Calculated properties

Compound	Symmetry	System	measured	Theory	Remark	Result
ordered In₀.₅Ga₀.₅P₀.₇₅Sb₀.₂₅	Cmm2	-	-	LDA	-	volume 24.1 A^3/atom
copper cadmium germanium sulfide	I4̄2m	-	Cu2CdGeS4 (Pmn21): volume = 19.85 Å³/atom (diffraction)	vdW-DF3-opt1	-	volume 19.6 A^3/atom
AlScBiLaO₆	R3	-	-	PBEsol	-	lowest zone-center optical phonon frequency (negative if imaginary) 89.20 cm⁻¹
ordered ZrAl₀.₅In₀.₅	I4/mmm	-	-	HISS	-	volume 20.5 A^3/atom
corundum-type indium oxide	R3̄c	+1.5% biaxial strain parallel to (112̄0)	unstrained In2O3 (R-3c): volume = 12.61 Å³/atom (diffraction)	r²SCAN	-	volume 13.0 A^3/atom
ordered MgSi₀.₅Ge₀.₅As₂	I4̄	-	-	PET-OMat-S (machine-learned potential)	-	bulk modulus B 54 GPa
Al₃NiCoRu	P4mm	-2% biaxial strain parallel to (001)	-	r²SCAN	-	lattice strain perpendicular to the (001) planes 1.583 %
TaHf2AlB8	P6/mmm	-	-	HSE06	-	electronic DOS in a window of about ±0.4 eV centered on the Fermi energy 0.139 states/eV per atom
SnIn₂ZnN₄	I4̄	sheared by +2.25% between the [100] and [001] axes	-	PET-OMat-S+D3(BJ) (machine-learned potential)	without LO-TO splitting	highest-frequency Γ mode without LO–TO splitting 601 cm⁻¹
indium antimonide	P4/nmm	-	-	r²SCAN+rVV10	-	electronic DOS in a window of about ±0.2 eV centered on the Fermi energy 0.261 states/eV per atom
ordered Mg₁.₇₅Zn₀.₂₅Sn	P4̄3m	-	-	SevenNet-0 (machine-learned potential)	-	longitudinal sound speed in the polycrystalline material 3.682 km/s; S-wave velocity of the polycrystalline material 1.800 km/s; elastic Debye temperature θD 203.4 K
γ-InSe	R3m	-1% uniaxial strain along [1-100]	unstrained InSe (γ, R3m): band gap = 1.25 eV (single crystal, 298 K, PL peak energy, exfoliated multilayer flake about 20 nm thick, photoluminescence)	r²SCAN+D3(BJ)	-	computed energy band gap 0.90 eV
ordered SrTe₀.₂₅Se₀.₇₅	P4/mmm	-	-	PBEsol	-	computed energy band gap 1.77 eV
NiV₃	Pm3̄n	-	-	PBEsol	-	electronic DOS in a window of about ±0.2 eV centered on the Fermi energy 1.479 states/eV per atom; arithmetic mean of the Voigt and Reuss shear moduli 103.7 GPa; Hill Young's modulus EH 268.7 GPa; elastic constant C11 406.2 GPa; elastic constant C12 125.0 GPa; elastic constant C44 84.46 GPa
ZnCa₃O₄	Cmmm	-	-	r²SCAN+D3(BJ)-ATM	doubtful	hole effective mass (harmonic mean over directions) 1.212 m0
Ba3MgO	Pm-3m	-	-	MN15-L	-	electronic DOS in a window of about ±0.2 eV centered on the Fermi energy 1.171 states/eV per atom
ordered In₀.₅Ga₀.₅P₀.₅Sb₀.₅	R3m	-	-	r²SCAN	-	formation energy per atom -0.17 eV atom⁻¹
ordered Mo₀.₂₅W₀.₇₅O₃	Pm	-0.8% biaxial strain parallel to (001)	-	PBEsol	-	lowest zone-center optical phonon frequency (negative if imaginary) -58.51 cm⁻¹
ordered In₀.₅Ga₀.₅P₀.₇₅As₀.₂₅	Cmm2	-	-	r²SCAN	-	density 4.742 g/cm3; average nearest-neighbor distance ⟨dNN⟩ 2.440 Å; unit-cell edge length a 8.063 Å; unit cell dimension b 8.088 Å; c 5.766 Å; avg. NN distance at the As site (4 neighbors) 2.523 Å
cubic aluminum phosphide	-	-	-	PBEsol	-	volume 20.4 A^3/atom
NiB	Cmcm	+4.5% shear strain between [100] and [010]	-	r²SCAN	without LO-TO splitting	highest-frequency Γ mode without LO–TO splitting 796 cm⁻¹
ZnCuSr₂	R3m	+3.6% uniaxial deformation along [112̄0]	-	HSE06	-	lowest zone-center optical phonon frequency (negative if imaginary) 64.38 cm⁻¹
Ti6InSn	P-6m2	-	-	PBEsol	-	bulk resistivity at room temperature 94.7 μΩ-cm
Ti6Zn2C	P-62m	-	-	HSE06	-	computed energy band gap 0.00 eV
AuRbCsI	F4̄3m	-	-	PBEsol	-	hole effective mass (harmonic mean over directions) 0.886 m0; arithmetic mean of the Voigt and Reuss shear moduli 7.02 GPa; Hill Young's modulus EH 18.02 GPa; elastic constant C11 25.04 GPa; elastic constant C12 8.24 GPa
Ti₄W₂C₅Si	P3m1	-	-	PBEsol	doubtful: the cell is unstable against strain in DFT	elastic constant C11 388.4 GPa; elastic constant C12 190.2 GPa; elastic constant C13 123.3 GPa; elastic constant C33 564.6 GPa; elastic constant C44 -84.08 GPa
A15 PtCr₃	-	-	-	r²SCAN	-	Poisson's ratio (Voigt–Reuss–Hill average) 0.389; longitudinal sound speed in the polycrystalline material 5.644 km/s; S-wave velocity of the polycrystalline material 2.408 km/s; elastic Debye temperature θD 349.9 K
BiAgOTe	P4/nmm	-	-	r²SCAN	without LO-TO splitting	highest-frequency Γ mode without LO–TO splitting 374 cm⁻¹
Ni₂Ti	Fd3̄m	under uniaxial strain of +1.6% in the [001] direction, other dimensions fixed	-	r²SCAN	without LO-TO splitting	highest-frequency Γ mode without LO–TO splitting 400 cm⁻¹
TlRb₂NaBr₆	R3̄	-	-	r²SCAN	-	conduction-band effective mass 0.52 m0
TiSn2Se6	C2/m	-3% biaxial strain in the (001) plane, other dimensions held	-	r²SCAN+rVV10	-	lowest zone-center optical phonon frequency (negative if imaginary) -96.66 cm⁻¹
ZrHf₂S₃Se₃	P3m1	at a pressure of 1 GPa	-	MACE-MPA-0+D3(BJ) (machine-learned potential)	-	volume 22.4 A^3/atom